First-principles data

the (10-10) ordered Mg0.5Zn0.5O surface in R-3m (film thickness 3.5 Å) was studied in DFT (PBEsol), where its ionization potential equals 5.47 eV.

Mo4S3Te5 in Cm was studied in HSE06@PBE, where its theoretical widest gap near the Fermi level equals 0.960 eV and its theoretical gap between filled and empty levels equals 0.960 eV.

Within DFT (LDA), α-MoO3 in Pnma is found to have a theoretical smallest direct gap of 2.564 eV. Measurements on MoO3 (orthorhombic alpha-MoO3, Pnma) find a smallest direct gap of 3.2 eV (nanostructure, diffuse reflectance spectroscopy).

N2NbV in Pmma was studied in DFT (PBE), where its density of states within about 0.4 eV of the Fermi level equals 0.360 states/eV per atom.

Within DFT (PBEsol), BiBr9Cs3Sb in P3m1 is found to have an energy of formation of -1.37 eV per atom.

The (001) surface of C49 TiSi2 in Cmcm (5.3 Å film) was studied in DFT (LDA), where its density of states within about 0.2 eV of the Fermi level equals 0.468 states/eV per atom.

BiI6Sb in R3 was studied in r2SCAN+D3(BJ), where its theoretical band gap equals 2.40 eV.

Within DFT (LDA), zinc blende ZnSe in F-43m is found to have a theoretical band gap of 1.08 eV. Measurements on ZnSe (F-43m) find a band gap of 2.8 eV (0 K).

VCo2Ni in R-3m was studied in DFT (r2SCAN) (remark: doubtful), where its lattice constant a equals 4.984 Å, its lattice constant c equals 18.21 Å, its density equals 8.678 g/cm³, its mean distance to the nearest neighbour equals 2.436 Å and its mean distance from V to its 12 nearest neighbours equals 2.496 Å.

Within DFT (PBE), a neutral B interstitial in Ga in Cmce (32-atom cell, from the pure elements) (remark: doubtful) is found to have a defect formation energy of 2.34 eV.

Within PBEsol+U, the (0001) 1T-Li2MnO2 surface (film thickness 10.5 Å) is found to have a net moment of 1.00 μB per atom.

the (10-11) titania surface in P3221 (film thickness 3.9 Å) was studied in DFT (PBEsol), where its theoretical smallest direct gap equals 2.675 eV. Measurements on bulk TiO2 (anatase, I41/amd) find a smallest direct gap of 3.5 eV.